First-principles data

Bi2Cr2O7 (#227) by PBE+U => largest single-site spin moment (m_max) 3.730 μB
Sr4IrMnO8 (P4/mmm) by PBE+U => largest single-site spin moment (m_max) 3.420 μB
MgFeO2 (#166) by HSE03 => largest single-site spin moment (m_max) 3.494 μB
K3Mo2Cl9 (potassium nonachlorodimolybdate(III)) (#194), +1.2% isotropic strain within the (0001) plane by PBE => largest single-site spin moment (m_max) 1.612 μB, E_strained − E_unstrained 0.324 meV/atom, half-trace of the in-plane stress tensor (compression negative) 0.300 GPa
AlBiFe2O6 (#146), ε_[0001] = +3%, uniaxial by RPBE => largest single-site spin moment (m_max) 3.655 μB
filled skutterudite GdFe4Sb12 by PBE+U => largest single-site spin moment (m_max) 6.970 μB
ErNbO4 (erbium orthoniobate) (#119), +2% isotropic strain within the (001) plane by PBEsol+U => largest single-site spin moment (m_max) 2.954 μB
Pb2TiVS6 (Pmm2) by r2SCAN => largest single-site spin moment (m_max) 1.112 μB
NaPdMnF6 (#102) by PBE+U => largest single-site spin moment (m_max) 4.580 μB
Ni2Ag3 (#164) by PBEsol => largest single-site spin moment (m_max) 0.150 μB
Cr2MnB (#62) by PBE => largest single-site spin moment (m_max) 1.310 μB
GdNi4P2 (#136) by PBE+U => largest single-site spin moment (m_max) 6.880 μB
Na2PdCrF7 (#74) by r2SCAN => largest single-site spin moment (m_max) 2.840 μB
BaRuO2S (#123) by PBE (remark: doubtful) => largest single-site spin moment (m_max) 1.400 μB
Cd2FeSiO5 (P4/nmm) by PBE+U => largest single-site spin moment (m_max) 3.740 μB
Rb2AgFeF6 (#139) by PBE+U => largest single-site spin moment (m_max) 4.390 μB
VPtSe2Te2 (#10) by HSEsol => largest single-site spin moment (m_max) 1.887 μB
CaMnSi3O8 (Pc) by PBE+U => largest single-site spin moment (m_max) 4.610 μB
RbAgMnO3 (#33) by PBE+U => largest single-site spin moment (m_max) 3.230 μB
CoSO4 (Cmcm), +2.4% biaxial strain in the (100) plane by PBE => largest single-site spin moment (m_max) 2.515 μB, E_strained − E_unstrained 3.717 meV/atom, half-trace of the in-plane stress tensor (compression negative) 2.230 GPa [experimental value: unstrained CoSO4 (α, Cmcm): ordered moment 3.3 μB (for Co, 4.2 K)]
VBr3 (vanadium tribromide), atomically thin sheet, +1.5% equibiaxial in-plane strain by PBEsol => largest single-site spin moment (m_max) 1.847 μB
Cd3CoSe2S2 (#38), FM by PBE => largest single-site spin moment (m_max) 2.322 μB
LiLa4MnO8 (#65) by PBE+U => largest single-site spin moment (m_max) 3.720 μB [experimental value: LiLa4MnO8 (alloy, I4/mmm): ordered moment 3.61 μB (for Mn, 2 K, neutron powder diffraction)]
Fe6TeSe5 (R3), at 8 GPa by r2SCAN => largest single-site spin moment (m_max) 3.086 μB
CrBr2 (chromous bromide) (#12), at p = 1.5 GPa by rVV10 (remark: not the ground state) => largest single-site spin moment (m_max) 3.474 μB
VIrO4 (I41md) by r2SCAN => largest single-site spin moment (m_max) 1.220 μB
Ba2Sr2Mn3F14 (#189) by r2SCAN => largest single-site spin moment (m_max) 4.610 μB
Nd2O2Se (neodymium oxyselenide) (#164), +2% biaxial (0001) strain at constant perpendicular cell length by r2SCAN => largest single-site spin moment (m_max) 2.681 μB
LiPtNiF6 (P42nm) by r2SCAN => largest single-site spin moment (m_max) 1.750 μB
Li2NiMn3O8 (R-3m), +1% biaxial strain in the (0001) plane by PBE+U (remark: not the ground state) => largest single-site spin moment (m_max) 2.871 μB [experimental value: LiNi0.5Mn1.5O4 (P4332): ordered moment 2.8 μB (for Mn, at 5 K, by neutron diffraction, on a powder)]
Ca2NiAs2O8 (#12) by PBE+U => largest single-site spin moment (m_max) 1.800 μB
BaSrMn2O6 (#187), FM by SCAN => largest single-site spin moment (m_max) 2.714 μB